hybrid DFT (HSE06) predicts that Al$_2$GaTi (I4/mmm, #139) (lattice fixed to that of ZrGaAl$_2$) has a density of states within about 0.2 eV of the Fermi level of 0.310 states/eV per atom and a mean Fermi velocity of 6.856 10⁵ m/s.
hybrid DFT (HSE06) gives Sn$_3$S$_2$BrCl (Cm, #8) a calculated band gap of 1.15 eV.
hybrid DFT (HSE06) predicts that Al$_2$AuPt (Fm-3m, #225) has a density of states within about 0.2 eV of the Fermi level of 0.180 states/eV per atom and a mean Fermi velocity of 14.81 10⁵ m/s.
DFT (PBEsol) gives Ca2CdP2 (P3m1) a formation energy of -0.89 eV per atom.
DFT-LDA gives Ga3AlPAs3 (Pmm2) (-0.75% uniaxial strain along [010]) a volume of 21.7 Å³ per atom.
hybrid DFT (HSE06) predicts that VLa$_2$CaO$_6$ (R-3, #148) (remark: without LO-TO splitting) has a highest zone-center phonon frequency of 705 cm⁻¹.
hybrid DFT (HSE06) predicts that Zn$_3$Cd$_2$MgO$_6$ (P3m1, #156) has a calculated smallest direct gap of 1.402 eV and a hole mass (harmonic mean over directions) of 0.971 m_e.
PBEsol on HSE06 bands + spin-orbit coupling predicts that GaBP$_2$ (P3m1, #156) has an electron mobility at 300 K (mean over directions) of 489.7 cm²/(V s), an electron mobility at 300 K (in the basal plane) of 486.3 cm²/(V s), an electron mobility at 300 K (along c) of 496.4 cm²/(V s), an electron mobility at 300 K (in the strained plane, on average) of 491.4 cm²/(V s), an electron mobility at 300 K (normal to the strained plane) of 486.3 cm²/(V s) and a hole mobility at 300 K (mean over directions) of 674.2 cm²/(V s).
r2SCAN+rVV10 predicts that Cu$_2$Y$_2$Te (P-6m2, #187) has a density of states within about 0.2 eV of the Fermi level of 0.589 states/eV per atom.
PET-OMAD-S (machine-learned potential) predicts that AlNaSe$_2$ (I-42d, #122) has a volume of 25.8 Å³ per atom. Experiment gives AlNaSe2 (C2/c) a volume of 24.88 Å³/atom (diffraction).
rVV10 predicts that CNH$_6$F (R3m, #160) has a lowest optical phonon at the zone centre (negative if imaginary) of 127.6 cm⁻¹.
hybrid DFT (HSE06) predicts that Cd$_2$CsRbAs$_2$ (P-3m1, #164) has an elastic constant C13 of 7.49 GPa, an elastic constant C33 of 33.29 GPa, an elastic constant C44 of 11.46 GPa, a Poisson's ratio (Hill average) of 0.232, a longitudinal speed of sound in a polycrystal of 3.233 km/s and a transverse speed of sound in a polycrystal of 1.910 km/s.
MVS gives Ga$_3$InAsSb$_3$ (R3m, #160) (-1.5% (0001) biaxial strain) (remark: doubtful: the gap is so narrow that the bands may be crossed or inverted) a calculated smallest direct gap of 0.095 eV.
PET-OMat-S (machine-learned potential) gives PdF2-type MgF$_2$ (under an applied pressure of 2 GPa) a mean lattice thermal conductivity at 300 K of 8.920 W/(m K) and a mean lattice thermal conductivity at 300 K with a single isotope of each element of 9.001 W/(m K). Measurements on MgF2 (P42/mnm) at ambient pressure find a thermal conductivity of 14.6 W/(m K) (polycrystal, Irtran 1).
hybrid DFT (HSE06) gives CdCa$_2$NSb (P4/mmm, #123) a formation energy of -0.74 eV per atom.
rVV10 predicts that 1T-TaTe$_2$ (P-3m1, #164) has a volume of 28.2 Å³ per atom. Experimentally, TaTe2 (C2/m) has a volume of 26.32 Å³/atom (diffraction).